Calculated properties

orthorhombic TaPd2 (Immm) / DFT-r2SCAN / volume: 16 Å3/atom [measured: volume = 15.36 Å³/atom (diffraction)]